Simulation summary

According to DFT-r2SCAN, Al3In4Sb7 [R3m] has a volume per atom of 32.7 Å^3/atom.

According to r2SCAN-L, ZnCN2 [P63/mmc] has a volume per atom of 10.7 Å^3/atom. Measurements on ZnCN2 (I-42d) find a volume of 13.16 Å³/atom (293 K, diffraction).

At the DFT-r2SCAN level, MoCr5AlGa [Pmm2] (-2.4% biaxial strain in the (001) plane) shows a volume per atom of 12.0 Å^3/atom.

At the CHGNet 0.3.0 (machine-learned potential) level, VTi2Te4 [P-1] shows a volume per atom of 24.1 Å^3/atom.

At the MACE-MPA-0 (machine-learned potential) level, Ti4InP3 [P63/mmc] shows a volume per atom of 16.4 Å^3/atom.

According to DFT-r2SCAN, AgAu3Ge [C2/c] has a volume per atom of 17.7 Å^3/atom.

At the rev-vdW-DF2 level, ZrPtSe3Te [Pm] (+0.75% axial strain in the [001] direction) shows a volume per atom of 23.9 Å^3/atom.

At the PET-MAD-S 1.6 (machine-learned potential) level, In3GaSb4 [I-42m] (-2% uniaxial strain along [110]) shows a volume per atom of 33.1 Å^3/atom.